Computed values

formula  space group  method  average volume per atom [Å³ per atom]  observed
orthorhombic CaSc$_{2}$O$_{4}$  Pnma, no. 62  r²SCAN  11.7  volume = 11.80 Å³/atom (diffraction)
Na8Zr18N27  P-3m1  r²SCAN  13.2  -
AgVO3  Cmcm  r²SCAN  16.6  AgVO3 (C2/c): volume = 14.08 Å³/atom (diffraction)
trigonal Na$_{2}$PbS$_{2}$  P-3, no. 147  r²SCAN  24.8  -
monoclinic CaBiMgTaO$_{6}$  P2$_{1}$, no. 4  r²SCAN  12.2  -
trigonal Ac$_{3}$O$_{4}$  P-3m1, no. 164  r²SCAN  20.3  -
orthorhombic NaBa$_{2}$Y$_{3}$Ag$_{3}$Te$_{9}$  Cmcm, no. 63  r²SCAN  32.1  -
Fe5Sn2B  I4/mcm  r²SCAN  13.7  -
rhombohedral TlAsF$_{6}$  R-3, no. 148  r²SCAN  15.1  -
hexagonal YTh$_{2}$  P6/mmm, no. 191  r²SCAN  33.1  -
Cs2Ba3Mo3Re2O20  I-42d  r²SCAN  18.4  -
tetragonal W$_{5}$Si$_{6}$  I4/mmm, no. 139  r²SCAN  13.8  -
hexagonal In$_{4}$AsP$_{3}$  P6$_{3}$mc, no. 186  r²SCAN+rVV10  26.1  -
Zr4Zn5Al9  Cmmm  r²SCAN  16.7  -
monoclinic Ga$_{2}$O$_{3}$  C2/m, no. 12  HSE  10.4  -
monoclinic Nd$_{2}$GaIrO$_{6}$  P2$_{1}$/c, no. 14  r²SCAN  12.0  -
LiBaMgRuSi  P4/nmm  r²SCAN  23.8  -
LiCu2PSe4  I-4  GGA-PBEsol  20.5  -
cubic KNa$_{7}$  Fm-3m, no. 225  r²SCAN  42.0  -
rhombohedral Ti$_{5}$C$_{4}$Bi  R-3m, no. 166  r²SCAN  12.5  -
CsAlTe2  I4/mcm  HSE06+D3  34.4  -
Al4Zr3Ta3N12  R-3m  r²SCAN  11.3  -
cubic Ca$_{3}$Al  Pm-3m, no. 221  r²SCAN  31.9  -
Ga2SbS2  P3  r²SCAN+D4  25.8  -